At the SCAN level, ordered Ge0.5Si0.5O2(001) (P21/c) (4.7 Å thick layer) (remark: doubtful: it includes the strain energy of another functional's geometry) shows an E_surf of 1.88 J/m².
At the PBEsol level, CsCl-type SiRu(110) (Pm-3m) (8.2 Å thick layer) shows an E_surf of 1.95 J/m².
At the SevenNet-0 (machine-learned potential) level, LiH2OBr (Cmcm) shows a formation energy from the elements of -1.34 eV/atom. In experiments on it, the formation enthalpy is -662.4 kJ/mol (powder, 298.15 K, National Bureau of Standards evaluation of thermochemical measurements).
According to rigid-ion Morse (force field), ordered Mg0.5Zn0.5Al2O4 (F-43m) has a bulk elastic modulus of 219 GPa.
At the PET-OMat-S (machine-learned potential) level, GaIn2As3(100) (I-4m2) (8.4 Å thick layer) shows an E_surf of 0.46 J/m².
At the LDA level, P substituting for C (site 1 of 3) in TiTa3C3 (R3m) (8.33% P) shows a cell length a of 3.098 Å, a c-axis lattice parameter of 30.14 Å, an average bond length at the dopant site (6 nearest neighbors) of 2.314 Å and a volume change per atom of 2.904 %.
According to AM05, a niobium-on-titanium substitution in rutile TiO2 (substituted fraction x = 1/8) (remark: doubtful) has a cell spin magnetic moment of 0.295 μB and a largest atomic spin magnetic moment of 0.050 μB.
At the PBEsol level, ZnK4CSe(11-20) (R3m) (13.8 Å thick layer) (remark: doubtful) shows a density of states N(E) averaged over approximately EF ± 0.2 eV of 0.190 states/eV per atom.